Calculated properties

At the GFN1-xTB (tight binding) level, In2GaAlN4 in Pc ((001) biaxial strain, ε = -1.6%) shows a volume per atom of 14 Å³ per atom.
At the PBEsol level, Hf3ZrO8 in P-4m2 shows an average electron effective mass of 0.93 m_0.
According to PBEsol, hexagonal dinickel silicide has an a-axis lattice constant of 3.869 Å, a c-axis length of 4.914 Å, a calculated density of 7.582 g/cm^3, an average nearest-neighbor distance of 2.308 Å, a minimum first-shell coordination distance d_min of Si of 2.234 Å and a longest Si bond length in the first coordination shell of 2.549 Å. In experiments on it, a = 3.805, c = 4.89 Å (Ni2In type, high-temperature θ form) and the density is 7.88 g/cm³ (θ, hexagonal, X-ray).
According to CHGNet 0.3.0 (machine-learned potential), α-bismuth ferrite ((0001) biaxial strain, ε = +1.5%) has a volume per atom of 13 Å³ per atom. As measured, unstrained BiFeO3 (R3c) has a volume of 12.46 Å³/atom (298 K, diffraction).
According to BLYP, LiPd2Sn in Fm-3m has a B0 of 88 GPa.
At the PBE level, magnesium silicon nitride (MgSiN2) in P3m1 ((0001) biaxial strain, ε = +1.5%) (remark: without LO-TO splitting) shows a maximum zone-center phonon frequency (no LO-TO splitting) of 1012 cm-1. Measurements on unstrained MgSiN2 (wurtzite-derived orthorhombic, Pna21) find a highest zone-centre phonon of 1026 cm⁻¹ (powder, Raman).
At the GW (G0W0@PBE) level, wurtzite gallium nitride in P6_3mc ((0001) biaxial strain, ε = +1%) shows a calculated smallest valence-to-conduction band gap at the same k-point of 2.973 eV. As measured, unstrained GaN (P63mc) has a band gap of 3.3 eV (0 K, direct).
According to LDA, Sr2CP2Cl2 in C2/m has a volume per atom of 25 Å³ per atom.
According to PBE, Li2TaNbO6 in R-3 has an average electron effective mass of 0.62 m_0.
At the PBEsol level, Pd4Cu5Sn3 in P3m1 shows a density of states within about 0.4 eV of the Fermi energy of 0.343 states/eV per atom.
At the r2SCAN level, InGa3Al2Sb6 in P3m1 (remark: doubtful: the gap is so narrow that the bands may be inverted) shows an average electron effective mass of 0.03 m_0.
According to PBEsol, a 2D slab of cadmium iodide (CdI2) (under an in-plane biaxial strain of -3%) has a frequency of the lowest Γ-point optical mode (negative values denote imaginary frequencies) of 52.37 cm-1.
At the PBEsol level, TaNbP2 in Imm2 (ordered Imm2 structure with 33% unlike-atom pairs) shows a total energy with respect to the Imm2 configuration with 17% unlike-atom pairs of -0.485 meV atom⁻¹.
At the HSE06 level, SnWO5 in I4mm shows a calculated smallest valence-to-conduction band gap at the same k-point of 3.852 eV.
According to PBEsol, TaNbMo4P6 in Cm ((100) biaxial strain, ε = -3%) has an energy relative to the unstrained structure of 35.92 meV atom⁻¹ and an average in-plane stress (tensile positive) of -13.29 GPa.
At the LAK level, Ta4BC in I422 (shear strain of +2.25% between the [001] and [100] directions) shows a calculated VBM–CBM gap of 0.0 eV.